Computed values

FePt3Ni8 (P2/m) | r2SCAN meta-GGA | net moment 0.87 μB per atom
SnS (Imm2), -2% strain applied along the [001] axis | optB88-vdW | theoretical band gap 0.00 eV [lab value: unstrained SnS (orthorhombic (GeS-type, Pnma)): band gap 1.16 eV (single crystal, 20 K, x-polarised optical absorption)]
PbHfS3 (Pnma) | sX-LDA | theoretical smallest direct gap 1.416 eV
antifluorite Rb2O, under 0.5 GPa | optB88-vdW | theoretical smallest direct gap 2.289 eV
NiAl3 (Pmmm), under biaxial strain of -0.8% in the (001) plane | SCAN | volume 13.7 Å³ per atom
L10 FeNi | r2SCAN-L | volume 11.2 Å³ per atom [lab value: volume 11.49 Å³/atom (diffraction)]
RbKLiP (P21/m) | r2SCAN meta-GGA | mean electron mass 0.23 electron masses
Hf10Ga6N (P-31m) | r2SCAN meta-GGA | lattice constant a 7.924 Å | lattice constant c 5.655 Å | density 11.97 g/cm³ | mean distance to the nearest neighbour 2.576 Å
TiCoNi2 (P4/mmm), under biaxial strain of -2% in the (001) plane | EAM (force field) | volume 12.2 Å³ per atom
WC-type WN, under +2.25% shear between [0001] and [1-100] | optB88-vdW | density of states within about 0.2 eV of the Fermi level 0.533 states/eV per atom | mean Fermi velocity 6.769 10⁵ m/s | energy relative to the unstrained cell 1.628 meV/atom | shear stress 2.306 GPa
Mn2Fe3Zn3 (Pmmm) | MACE-MPA-0 (machine-learned potential) | bulk modulus 121 GPa
H6VO3F3 (R3m), under 6 GPa | r2SCAN meta-GGA | net moment 0.15 μB per atom